Task: estimate the the RPA on the bulk modulus (on r²SCAN's orbitals) result for orthorhombic Zn3CrN4 [Pmn21, #31].
Answer: bulk modulus in the random-phase approximation 155 GPa

Task: estimate the r2SCAN meta-GGA result for the (10-10) surface of hexagonal Sc6FeAs2 [P-62m, #189].
Answer: specific surface energy 1.0 J/m2

Q: What does r2SCAN meta-GGA give for orthorhombic LaCo2GeN [Cmcm, #63]?
A: The highest magnetic moment on any atom is 1.30 μ_B, the magnetisation μ0M is 0.00 T, the abs(P(EF)) is 0.00 % and the energy of the lowest non-ferromagnetic order relative to the ferromagnetic state is -19 meV per magnetic atom.

Q: What does HSE06 hybrid DFT give for orthorhombic ZnBe2Te3 [Imm2, #44]?
A: The computed min. direct gap is 2.94 eV.

Task: estimate the HSE06 hybrid DFT result for red ZnP2.
Answer: computed min. direct gap 2.30 eV, theoretical density 3.53 g/cm^3 and energy relative to competing phases -116 meV per atom
In the lab, ZnP2 (P43212) shows a smallest direct gap of 2.46 eV (optical spectra) and a density of 3.51 g/cm³ (tetragonal).

Task: estimate the r2SCAN meta-GGA result for monoclinic Na2MnO3 [C2/m, #12].
Answer: highest magnetic moment on any atom 2.55 μ_B, magnetisation μ0M 0.00 T and energy of the lowest non-ferromagnetic order relative to the ferromagnetic state -24 meV per magnetic atom

Q: What does r²SCAN+U+rVV10 give for triclinic KFeH4P4O14 [P-1, #2]?
A: The computed E_gap is 3.2 eV.

Q: What does r2SCAN meta-GGA give for rhombohedral Sr2CuSi [R3m, #160]?
A: The volume per atom is 32 Å3/atom.

Task: estimate the r2SCAN meta-GGA result for the (111) surface of orthorhombic VPt4 [Cmmm, #65].
Answer: specific surface energy 2.2 J/m2

Q: What does r²SCAN+U give for tetragonal Sr2FeAlO6 [P4/mmm, #123]?
A: The highest magnetic moment on any atom is 3.17 μ_B, the magnetisation μ0M is 0.44 T, the abs(P(EF)) is 43 % and the energy of the lowest non-ferromagnetic order relative to the ferromagnetic state is 12 meV per magnetic atom.

Q: What does r²SCAN+DMFT at 600 K with a fixed double counting, paramagnetic give for tetragonal BaCr2As2 [I4/mmm, #139] (double counting: fixed, bands: r2scan, kelvin: 600)?
A: The computed paramagnetic-phase band gap from dynamical mean-field theory is 0.0 eV, the maximum persistent local moment μ_loc (one Cartesian component, paramagnetic DMFT) is 1.46 μ_B and the maximum instantaneous local moment along a single axis (DMFT) is 2.441 μ_B.
As measured, BaCr2As2 (I4/mmm) has a band gap of 0 eV (a metal, no gap).

Q: What does r²SCANh give for Ti3GeO8 [C222]?
A: The net magnetic moment μ is 0.0 μ_B/atom.

Task: estimate the r2SCAN meta-GGA result for the (116) surface of tetragonal NbRh4In3 [I4/mmm, #139].
Answer: specific surface energy 1.4 J/m2

Q: What does the RPA on the volume (on r²SCAN's orbitals) give for orthorhombic Th4NSe3 [Cmmm, #65]?
A: The RPA atomic volume is 23.96 Å3/atom.

Q: What does r2SCAN meta-GGA give for tetragonal TiVCu [P4/nmm, #129]?
A: The theoretical density is 6.42 g/cm^3, the energy relative to competing phases is -1 meV per atom, the cohesive energy per atom is 4.51 eV atom⁻¹ and the DOS(EF) is 0.82 per eV per atom.

Task: estimate the the Wannier-Mott model (on r²SCAN's masses and permittivity) result for Ag4Hg3Sn2Se9 [P1] (remark: by the Wannier-Mott model).
Answer: computed excitonic binding energy entering the optical bandgap 0.02 eV